First-principles data

BIn<sub>3</sub>N<sub>2</sub>P<sub>2</sub> (P-4m2, No. 115)
functional: PBEsol
remark: without LO-TO splitting
highest Γ-point phonon frequency: 635 cm⁻¹

AgZr<sub>3</sub> (P-6m2, No. 187)
functional: MS-PBEl
average volume per atom: 22 Å3/atom
lab value: AgZr3 (P4/mmm): volume = 20.78 Å³/atom (diffraction)